Calculated properties

[HSE06, of the electrons alone, at long wavelengths] beta-hafnium oxide phosphate: birefringence = 0.110, optical index n = 1.737
[r2SCAN, of the electrons alone] magnesium chlorite (P2_1/c, monoclinic): birefringence = 0.253, optical index n = 1.668
[r2SCAN, of the electrons alone, at long wavelengths] AgKTe (P6_3/mmc, hexagonal): birefringence = 0.797, optical index n = 2.585
[r2SCAN, of the electrons alone, at long wavelengths] NaCu2NbS4 (P-42m): birefringence = 0.543, optical index n = 2.096
[r2SCAN, of the electrons alone, at long wavelengths] AuNaTe (P2_1/m, monoclinic): birefringence = 0.728, optical index n = 2.602
[r2SCAN, of the electrons alone] GaTeF (Pnnm, orthorhombic): birefringence = 0.595, optical index n = 2.365
[r2SCAN, of the electrons alone] HgICl (Pmc2_1, orthorhombic): birefringence = 0.424, optical index n = 2.162
[r2SCAN, of the electrons alone, at long wavelengths] Sn2Tc6Sb3As9 (C2, monoclinic): birefringence = 0.073, optical index n = 4.945
[r2SCAN, of the electrons alone] 2H-tungsten diselenide (P6_3/mmc, hexagonal): birefringence = 1.287, optical index n = 3.425; vs experiment: size of the birefringence = 1.34 (layered, uniaxial, at 1550 nm, optically negative, spectroscopic ellipsometry), refractive index = 4.5
[HSE06, of the electrons alone, at long wavelengths] BIBO (bismuth triborate): birefringence = 0.156, optical index n = 1.756; vs experiment: refractive index = 1.7585 (single crystal, least principal value)
[r2SCAN, of the electrons alone, at long wavelengths] PdRb2Te2 (Immm, orthorhombic): birefringence = 1.254, optical index n = 2.578
[r2SCAN, of the electrons alone] Ag2KSbS4 (I-42m, tetragonal): birefringence = 0.257, optical index n = 2.465
[r2SCAN, of the electrons alone, at long wavelengths] bismuth(III) sulfide (R-3m, rhombohedral): birefringence = 0.867, optical index n = 3.429
[r2SCAN, of the electrons alone, at long wavelengths] Sc2O3 (R-3c): birefringence = 0.075, optical index n = 2.096; vs experiment: Sc2O3 (cubic, Ia-3): refractive index = 1.9943 (at 589 nm)
[r2SCAN, of the electrons alone, at long wavelengths] rhenium ditelluride (F-43m, cubic): birefringence = 0.000, optical index n = 4.393
[r2SCAN, of the electrons alone, at long wavelengths] ZnIBr3 (Fddd, orthorhombic): birefringence = 0.743, optical index n = 2.050
[r2SCAN, of the electrons alone, at long wavelengths] MgNa2F4 (Pbam, orthorhombic): birefringence = 0.009, optical index n = 1.362
[r2SCAN, of the electrons alone, at long wavelengths] uranyl metavanadate (C2/m, monoclinic): birefringence = 0.428, optical index n = 2.535
[r2SCAN, of the electrons alone, at long wavelengths] cadmium telluromolybdate (P-42_1m, tetragonal): birefringence = 0.230, optical index n = 2.113; vs experiment: size of the birefringence = 0.2219 (at 1546.7 nm, optically negative, ordinary less extraordinary index)
[r2SCAN, of the electrons alone, at long wavelengths] PdBa2Te (R-3m, rhombohedral): birefringence = 0.092, optical index n = 2.912
[r2SCAN, of the electrons alone, at long wavelengths] Ba2P2Se6 (P21/c): birefringence = 0.109, optical index n = 2.384
[HSE06, of the electrons alone, at long wavelengths] HgRbGeF6 (P-1, triclinic): birefringence = 0.133, optical index n = 1.411
[r2SCAN, of the electrons alone, at long wavelengths] hafnium carbodiimide (Pnnm, orthorhombic): birefringence = 0.615, optical index n = 2.108
[r2SCAN, of the electrons alone, at long wavelengths] Cd2HgS3 (P3m1, trigonal): birefringence = 0.613, optical index n = 2.518